DFT results

rigid-ion Morse (force field) run on Ca2ZrTiO6 (space group P4mm) (remark: doubtful: it relaxed to a cell whose proportions differ from the given one's by over 8%) finished: mean atomic volume = 12.8 Å3/atom
r2SCAN run on ordered Ga0.75Al0.25P (space group P-4m2) finished: bulk modulus B = 89 GPa
PBE+D3(BJ) run on Cd3CuO4 (space group C2/m) finished: total magnetic moment per atom = 0.13 μB per atom
PBE0@PBE run on ordered Ga0.5Al0.5Sb (space group P3m1), +0.75% uniaxial strain along [11-20] finished: computed band-gap energy = 1.51 eV
SevenNet-l3i5+D3(BJ) (machine-learned potential) run on SbGaSe2Te (space group R3m) finished: mean atomic volume = 24.8 Å3/atom
PBE+D3 run on Ga3P2Sb (space group I-4m2) finished: bulk modulus B = 64 GPa
PET-OMAD-S (machine-learned potential) run on Ti4VCN4 (space group Immm), -0.5% biaxial strain in the (001) plane finished: mean atomic volume = 9.2 Å3/atom
LDA run on Ga3Se2S (space group Cm) finished: computed band-gap energy = 0.83 eV
PBEsol run on Mo6PbS8 (space group R-3) (remark: doubtful) finished: density of states within about 0.4 eV of the Fermi energy = 0.473 states/eV per atom
PET-OMAD-S (machine-learned potential) run on Ag3As (space group P6_3/mmc) finished: modulus of rigidity (Hill average) = 12.43 GPa, VRH Young's modulus = 35.65 GPa, C11 = 110.3 GPa, C12 = 97.93 GPa, C13 = 59.29 GPa, C33 = 158.7 GPa
revPBE run on PdNi (space group Pmmn), spins alternating (010) planes finished: max. atomic spin moment ms = 0.484 μ_B
MACE-MPA-0 (machine-learned potential) run on ordered Zn3Ga0.5Al1.5O6 (space group Cm), +1% uniaxial strain along [001] finished: E_strain = 0.416 meV per atom, longitudinal stress in uniaxial tension (+) or compression (−) = 1.200 GPa
r2SCAN run on ordered Sn0.5Si0.25Ge0.25O2 (space group P1), -0.8% biaxial strain in the (010) plane finished: computed band-gap energy = 3.26 eV
r2SCAN run on AgInBi (space group Imm2), -2% uniaxial strain along [010] finished: first-shell Bi bond distance (max.) = 3.627 Å, mean transverse normal strain = 0.772 %
PET-OMat-S (machine-learned potential) run on ordered Sn0.2Si0.8C (space group R3m) finished: mean atomic volume = 11.6 Å3/atom
PBE run on Ge2OF5 (space group C2/m) finished: Debye temperature (elastic) = 377.0 K
PBEsol run on PbCaZr2O6 (space group P4/mmm) (remark: doubtful) finished: mh* (harmonic average over directions) = 1.911 m0
PBEsol run on RuIrCo (space group P3m1), -0.75% biaxial strain in the (0001) plane finished: density of states within about 0.4 eV of the Fermi energy = 1.181 states/eV per atom, max. atomic spin moment ms = 1.296 μ_B, E_strain = 3.555 meV per atom, avg. in-plane stress (+ = tension) = -5.905 GPa
PBEsol run on ZrCr2MoN4 (space group P3m1) (remark: not the ground state) finished: density of states within about 0.2 eV of the Fermi energy = 0.641 states/eV per atom, spin polarization near the Fermi level = 24.11 %, max. atomic spin moment ms = 1.667 μ_B
PBEsol run on Hf3Ru3As2P (space group P-6), +1.5% biaxial strain in the (11-20) plane finished: unit-cell parameter c = 3.922 Å, D_calc = 11.93 g cm⁻³, average nearest-neighbor distance ⟨dNN⟩ = 2.536 Å, shortest Hf–neighbor distance in the first coordination shell = 2.702 Å, first-shell Hf bond distance (max.) = 3.497 Å, perpendicular strain ε⊥ along the (11-20) normal = -1.245 %
SevenNet-l3i5 (machine-learned potential) run on CaF2-type CoSi2, -1% biaxial strain in the (001) plane finished: E_strain = 0.589 meV per atom, avg. in-plane stress (+ = tension) = -0.689 GPa
PET-OMat-S (machine-learned potential) run on V2TaCrC4 (space group C2/m) finished: heat of formation = -0.32 eV per atom
optB88-vdW run on NbFe6Ge6 (space group P6/mmm) finished: density of states within about 0.4 eV of the Fermi energy = 0.952 states/eV per atom, spin polarization near the Fermi level = -25.64 %, max. atomic spin moment ms = 1.835 μ_B; vs lab value: ordered moment 2.05 μB (for Fe, 2 K, powder neutron diffraction)
LDA run on Mg2SnZrS2O4 (space group I4/m) finished: D_calc = 4.349 g cm⁻³, average nearest-neighbor distance ⟨dNN⟩ = 2.241 Å, cell parameter a = 5.400 Å, unit-cell parameter c = 10.12 Å, average Mg-site bond length (8 nearest neighbors) = 2.775 Å